DFT results

Q: What does PBEsol give for cubic BaRuO3?
A: The spin polarisation of the electronic states near the Fermi level is 3.64 %.

Q: What does PBE give for W in Im-3m?
A: The stiffness matrix element C44 is 143.8 GPa, the Poisson's ratio (Voigt–Reuss–Hill average) is 0.290, the longitudinal sound speed in the polycrystalline material is 5.165 km s⁻¹, the polycrystalline transverse sound velocity is 2.809 km s⁻¹ and the Debye temperature ΘD from the average sound velocity is 369.1 K.
Experiment gives it a C44 of 160 GPa (bcc), a Poisson's ratio of 0.28 (bulk), a longitudinal speed of sound of 5220 m/s, or 5.22 km/s (298 K, annealed), a transverse speed of sound of 2.88 km/s and a Debye temperature of 400 K (bcc).

Q: What does PET-OMat-S (machine-learned potential) give for AlGa3P4 in P-43m?
A: The alloy formation enthalpy from the F-43m parent compounds AlP and GaP is 0.785 meV per atom.

Q: What does r2SCAN give for TiRhAl2 in P4/mmm (remark: without LO-TO splitting)?
A: The ω_max(Γ) is 395 cm^-1.

Q: What does PW91 give for wurtzite ZnS (+1% strain applied along the [0001] axis)?
A: The lowest zone-center optical phonon frequency (negative if imaginary) is 93.13 cm^-1.

Task: estimate the PET-OMAD-S (machine-learned potential) result for 2H-GaSb.
Answer: stiffness matrix element C44 22.66 GPa, Poisson's ratio (Voigt–Reuss–Hill average) 0.266, Vickers hardness HV from an empirical formula 3.985 GPa, longitudinal sound speed in the polycrystalline material 3.854 km s⁻¹, polycrystalline transverse sound velocity 2.175 km s⁻¹ and Debye temperature ΘD from the average sound velocity 235.8 K
Experimentally, GaSb (F-43m) has a Poisson's ratio of 0.248 (isotropic average of measured elastic constants), a longitudinal speed of sound of 4.26 km/s (298 K), a transverse speed of sound of 2.52 km/s and a Debye temperature of 265 K. Experimentally, GaSb (zincblende, F-43m) has a Knoop hardness of 448 kgf/mm² (300 K).

Task: estimate the PBEsol result for Ti3NbN4 in Pm-3m.
Answer: Poisson's ratio (Voigt–Reuss–Hill average) 0.229, longitudinal sound speed in the polycrystalline material 9.622 km s⁻¹, polycrystalline transverse sound velocity 5.702 km s⁻¹ and Debye temperature ΘD from the average sound velocity 883.5 K

Task: estimate the PET-OMAD-S (machine-learned potential) result for Mg2Pb in Fm-3m.
Answer: bulk elastic modulus 39 GPa
In experiments on it, the bulk modulus is 38.6 GPa (Voigt average from measured stiffnesses).

Task: estimate the HSE06@PBE result for perovskite CsCdF3.
Answer: calculated bandgap 5.28 eV

Task: estimate the PBEsol result for antifluorite Mg2Si (+2.4% strain applied along the [111] axis).
Answer: lowest zone-center optical phonon frequency (negative if imaginary) 248.7 cm^-1

Task: estimate the WC result for VTa3N4 in P-6m2 (remark: doubtful: it includes the strain energy of another functional's geometry).
Answer: heat of formation -1.56 eV/atom

Task: estimate the PET-OMAD-S (machine-learned potential) result for KCdBi in P4/nmm.
Answer: V/N 32.8 Å³/atom

Task: estimate the LDA result for Cd2STe in P3m1.
Answer: V/N 28.4 Å³/atom

Q: What does PW91 give for TiSe in P-6m2?
A: The V/N is 17.7 Å³/atom.
In the lab, TiSe (P63/mmc) shows a volume of 17.06 Å³/atom (diffraction).

Q: What does PBEsol give for zinc blende BP in F-43m?
A: The longitudinal sound speed in the polycrystalline material is 11.35 km s⁻¹, the polycrystalline transverse sound velocity is 7.371 km s⁻¹ and the Debye temperature ΘD from the average sound velocity is 1065 K.
In experiments on BP (F-43m), the Debye temperature is 985 K.

Q: What does r2SCAN give for HfTaNbN3 in I4mm?
A: The density of electronic states g(E) within roughly 0.2 eV on either side of the Fermi level is 0.319 states/eV per atom, the polarization-averaged intraband plasma energy is 7.590 eV, the ωp (basal plane) is 9.242 eV, the unscreened plasma frequency along c is 1.408 eV, the bulk resistivity × MFP, directional mean is 8.296 10⁻¹⁶ Ω m² and the ρ0λ within the basal plane is 5.603 10⁻¹⁶ Ω m².

Q: What does PET-OMAD-S (machine-learned potential) give for Ge2Si in I41/amd?
A: The stiffness matrix element C44 is 53.32 GPa, the Poisson's ratio (Voigt–Reuss–Hill average) is 0.249, the Vickers hardness HV from an empirical formula is 6.496 GPa, the longitudinal sound speed in the polycrystalline material is 5.398 km s⁻¹, the polycrystalline transverse sound velocity is 3.119 km s⁻¹ and the Debye temperature ΘD from the average sound velocity is 369.6 K.

Q: What does PBEsol give for MgO in Fm-3m (at p = 4.5 GPa)?
A: The lattice constant a is 4.179 Å, the mass density is 3.669 g cm⁻³, the mean nearest-neighbor separation is 2.089 Å, the shortest Mg–X distance (X in the first shell) is 2.089 Å, the longest Mg–X distance (X = first-shell neighbor) is 2.089 Å and the volume strain εV is -2.666 %.
As measured, MgO (face-centered cubic, Fm-3m) at ambient pressure has a = 4.21 Å (single crystal). As measured, MgO (periclase, Fm-3m) at ambient pressure has a density of 3.58 g/cm³ (298 K).

Q: What does PET-MAD-S 1.6 (machine-learned potential) give for Li8TeO3 in Pm-3m?
A: The V/N is 11.5 Å³/atom.

Task: estimate the rVV10 result for fcc Cu (-2.4% biaxial strain in (001), no Poisson relaxation).
Answer: calculated bandgap 0.00 eV
As measured, unstrained Cu (Fm-3m) has a band gap of 0 eV (a metal, no gap).

Task: estimate the MACE-MPA-0 (machine-learned potential) result for TiMo2 in P-3m1.
Answer: bulk elastic modulus 210 GPa

Task: estimate the PET-OMAD-S (machine-learned potential) result for CsCl-type LuHg in Pm-3m.
Answer: bulk elastic modulus 75 GPa

Task: estimate the PBEsol result for ordered AlAs0.5Sb0.5 in P-4m2 (+1.2% strain applied along the [001] axis) (remark: without LO-TO splitting).
Answer: ω_max(Γ) 356 cm^-1

Q: What does PBE give for antifluorite Be2C (biaxial ε∥ = +0.8%, (001) plane)?
A: The calculated direct band gap is 3.931 eV.